DFT results

DFT-r2SCAN predicts that trigonal Li2GeF6 (P-31m, #162) (remark: without LO-TO splitting) has a highest-frequency Γ mode without LO–TO splitting of 619 cm⁻¹.

PET-MAD-S 1.6 (machine-learned potential) predicts that trigonal Ta2TiCo9 (P-3m1, #164) (under biaxial strain of -1.5% in the (0001) plane) (remark: without LO-TO splitting) has a highest-frequency Γ mode without LO–TO splitting of 302 cm⁻¹.

optB88-vdW predicts that orthorhombic K3AgCl4 (Cmmm, #65) (remark: without LO-TO splitting) has a highest-frequency Γ mode without LO–TO splitting of 207 cm⁻¹.

MACE-MPA-0 (machine-learned potential) predicts that Pb2In2O5 (P4/mmm) (on the lattice of Ba2In2O5) (remark: without LO-TO splitting) has a highest-frequency Γ mode without LO–TO splitting of 579 cm⁻¹.

DFT-PBEsol predicts that wurtzite BP (P63mc, #186) (-3.6% [0001] uniaxial strain, lateral dimensions fixed) (remark: without LO-TO splitting) has a highest-frequency Γ mode without LO–TO splitting of 851 cm⁻¹. In the lab, unstrained BP (zinc blende, F-43m) shows a highest zone-centre phonon of 794 cm⁻¹ (300 K, Raman scattering).

PBEsol+U gives 2H-ScCuO2 (P63/mmc, #194) (remark: without LO-TO splitting) a highest-frequency Γ mode without LO–TO splitting of 732 cm⁻¹.

DFT (LDA) predicts that trigonal Sn2GeSe3 (P3m1, #156) (remark: without LO-TO splitting) has a highest-frequency Γ mode without LO–TO splitting of 180 cm⁻¹.

DFT-r2SCAN gives tetragonal Al6P5As (P-4m2, #115) (ε_[001] = -1.6%, uniaxial) (remark: without LO-TO splitting) a highest-frequency Γ mode without LO–TO splitting of 484 cm⁻¹.

PET-OMAD-S (machine-learned potential) gives Pd2Au2Zn (I4/mmm) (remark: without LO-TO splitting) a highest-frequency Γ mode without LO–TO splitting of 219 cm⁻¹.

PET-OMat-S (machine-learned potential) predicts that monoclinic SnSi4Ge2C (Cm, #8) (-4.5% (001) biaxial strain, out-of-plane dimension fixed) (remark: without LO-TO splitting) has a highest-frequency Γ mode without LO–TO splitting of 770 cm⁻¹.

DFT-PBEsol predicts that tetragonal MgHgZn2Te4 (P-4m2, #115) (remark: without LO-TO splitting) has a highest-frequency Γ mode without LO–TO splitting of 280 cm⁻¹.

DFT (LDA) predicts that alpha-AgGaO2 (R-3m) (remark: without LO-TO splitting) has a highest-frequency Γ mode without LO–TO splitting of 675 cm⁻¹. In the lab, AgGaO2 (R-3m) shows a highest zone-centre phonon of 674 cm⁻¹ (3-layer polytype, powder, Raman).